Within r²SCAN+D4, SrZn2GaSi (#107) (under uniaxial strain of +2.4% in the [100] direction) is found to have an electronic DOS in a window of about ±0.2 eV centered on the Fermi energy of 0.240 states/eV per atom, a strain-induced change in total energy of 3.671 meV/atom and a uniaxial stress σ (positive in tension) of 2.641 GPa.

Within rev-vdW-DF2, Sb4SeTe5 (#12) is found to have a ΔE_f of -0.16 eV atom⁻¹.

Within SevenNet-l3i5 (machine-learned potential), Ba3W2N6 (#139) (remark: without LO-TO splitting) is found to have an ω_max(Γ) of 844 1/cm.

Within r2SCAN, HfZrRe4 (F-43m) (remark: doubtful) is found to have a λ of 1.542 and an electronic MFP λ_e (T = 300 K) of 1.446 nm.

Measurements on LiGeTaO5 (C2/c) find a volume of 12.59 Å³/atom (diffraction). Within MACE-MPA-0 (machine-learned potential), LiGeTaO5 (#15) is found to have a mean atomic volume of 12.6 Å³ per atom.

CrHfAs2 (#164) (biaxially strained by +2% in the (0001) plane) was studied in r²SCAN+SOC, where its theoretical electronic band gap equals 0.00 eV.

Experiment gives PdSn2 (I41/acd) a volume of 21.37 Å³/atom (diffraction). Within PBEsol, PdSn2 (#225) is found to have a mean atomic volume of 22.3 Å³ per atom.

Within CHGNet 0.3.0 (machine-learned potential), OsAlO4 (#14) (remark: without LO-TO splitting) is found to have an ω_max(Γ) of 617 1/cm.

Within TASK, MgCuAl4 (#12) is found to have a theoretical electronic band gap of 0.00 eV.

CdZn5Te6 (#160) was studied in DD-RSH-CAM, where its theoretical electronic band gap equals 2.20 eV.

Within LDA (VWN), ZrTi2Se6 (#164) (under uniaxial strain of -3.6% in the [1-100] direction) is found to have an electronic DOS in a window of about ±0.2 eV centered on the Fermi energy of 0.294 states/eV per atom.

Within GFN1-xTB (tight binding), SiGe (#156) (biaxially strained by +3% in the (0001) plane) is found to have a theoretical minimum vertical band gap of 0.557 eV.